Computed values

OFR2 gives rubidium potassium niobium oxide (Rb2KNb3O9) [P3m1] a volume of 13.3 Å³/atom. MACE-MPA-0 (machine-learned potential) predicts that CuRu4Ni3 intermetallic [P2/m] has a volume of 12.7 Å³/atom. DFT-PBEsol gives Fe10SnPb intermetallic [C2/m] a volume of 12.6 Å³/atom. PET-MAD-S 1.6 (machine-learned potential) gives MoCo2Ti intermetallic [P4/mmm] (at 10 GPa) a volume of 12.1 Å³/atom. DFT-PBEsol predicts that Sc4C2SbAs [P-6m2] (-1% biaxial strain in the (11-20) plane) has a volume of 16.5 Å³/atom. MACE-MPA-0 (machine-learned potential) predicts that Cd3Pb3Se2Te4 [Cm] has a volume of 36.2 Å³/atom. DFT-PBEsol predicts that Cr2Mn intermetallic [C2/m] has a volume of 10.9 Å³/atom. DFT-r2SCAN gives indium chromium nickel selenide (InCr4NiSe8) [F-43m] a volume of 21.3 Å³/atom. DFT-PBEsol gives Fe2CoMn3Ni2 intermetallic [R3m] (remark: doubtful) a volume of 10.3 Å³/atom. SG4 predicts that TlNO2 [P3121] (-1.2% biaxial strain in the (0001) plane) has a volume of 16.1 Å³/atom. DFT-r2SCAN gives manganese distannide [I4/mcm] (+1.2% biaxial strain in the (110) plane) a volume of 21.8 Å³/atom. As measured, unstrained MnSn2 (I4/mcm) has a volume of 19.94 Å³/atom (157 K, diffraction). revTPSS gives calcium magnesium platinum germanide (Ca2MgPt4Ge3) [P-4m2] a volume of 18.7 Å³/atom. r²SCAN+rVV10 gives PdNb2Te6 [C2/m] a volume of 27.3 Å³/atom. DFT-PBEsol gives Hf4FeZn3 intermetallic [P4/mmm] (spins alternating (100) planes) a volume of 16.7 Å³/atom. DFT-PBEsol predicts that Na6AsPS8 [Pm] (-2% uniaxial strain along [001]) has a volume of 26.1 Å³/atom. DFT-HSE06 predicts that yttrium iron iridium silicide (YFeIrSi2) [I-4m2] (-1% biaxial strain in the (001) plane) has a volume of 15.3 Å³/atom.